Computed values

With CAM-B3LYP, we obtain for orthorhombic palladium(II) iodate (No. 61) (geometry: r2SCAN-rVV10) a calculated band gap of 6.16 eV.
As measured, ZnGa2Se4 (I-4) has a band gap of 2.2 eV (defect chalcopyrite, 298 K, approximate). With LC-ωPBE, we obtain for defect chalcopyrite zinc selenogallate (using the r²SCAN-relaxed structure) a calculated band gap of 7.05 eV.
In the lab, KH3Se2O6 (Pbcn) shows an optical gap of 4.9 eV (single crystal, 298 K, approximate value, optical absorption edge). With CAM-B3LYP, we obtain for orthorhombic potassium trihydrogen selenite (No. 60) (geometry: r2SCAN-rVV10) a calculated band gap of 9.27 eV.
With optB86b-vdW, we obtain for K2PdSe10 (Pbam) a calculated band gap of 0.58 eV.
Calculations on monoclinic Pb7O4(BO3)Br3 (No. 15) (using the r²SCAN-relaxed structure) with LC-ωPBE yield a calculated band gap of 7.43 eV.
With B3LYP, we obtain for orthorhombic Na3VB6O13 (No. 19) (using the r²SCAN-relaxed structure) (remark: it relaxed far from the starting structure) a calculated band gap of 5.42 eV.
Experiment gives Na2MnGe2Se6 (I4/mcm) an optical gap of 1.93 eV (an indirect gap, at an unstated temperature, by UV-vis-NIR spectroscopy). With HSE06, we obtain for tetragonal Na2MnGe2Se6 (No. 140) (geometry: r2SCAN-rVV10) a calculated band gap of 2.35 eV.
Experimentally, CuN3 (I41/a) has a band gap of 4.17 eV. Calculations on tetragonal cuprous azide (No. 88) (using the r²SCAN-relaxed structure) with r2SCAN0 yield a calculated band gap of 3.20 eV.
As measured, Cs4PbBr6 (R-3c) has an optical gap of 3.9 eV (Pb2+ A-band transition energy). With HSE06, we obtain for zero-dimensional perovskite tetracesium lead hexabromide (geometry: r2SCAN-rVV10) a calculated band gap of 4.73 eV.
Experimentally, FeCr2O4 (Fddd) has a band gap of 2.5 eV (single crystal, 10 K, optical conductivity onset from reflectivity). With PBE+U, we obtain for chromite (FeCr2O4) a calculated band gap of 1.95 eV.
Measurements on CsGdZnTe3 (Cmcm) find a band gap of 2.12 eV (orthorhombic, approximate). Calculations on orthorhombic cesium gadolinium zinc telluride (CsGdZnTe3) (No. 63) with r2SCAN0 yield a calculated band gap of 3.09 eV.
As measured, RbTiO(PO4) (Pna21) has an optical gap of 3.22 eV (along c, polarized transmission). Calculations on KTP-type RTP with HSE06 yield a calculated band gap of 4.92 eV.
Measurements on Cu4O3 (I41/amd) find an optical gap of 1.37 eV (the onset of strong absorption, above a weaker tail, at room temperature, by optical absorption, on a film). Calculations on tetragonal copper oxide (Cu4O3) (No. 141) with optB86b-vdW yield a calculated band gap of 0.00 eV.
Experiment gives BaZnOS (Cmcm) a band gap of 3.9 eV (powder, diffuse reflectance). With AM05, we obtain for orthorhombic barium zinc oxysulfide (No. 63) a calculated band gap of 2.24 eV.
When InSb2Se4Br (C2/m) is measured, the band gap is 1.35 eV (UV-vis diffuse reflectance). With B3LYP, we obtain for InSb2Se4Br (C2/m) (remark: it relaxed far from the starting structure) a calculated band gap of 2.11 eV.
Calculations on rhombohedral scandium trichloride (No. 148) with HSE06 yield a calculated band gap of 5.51 eV.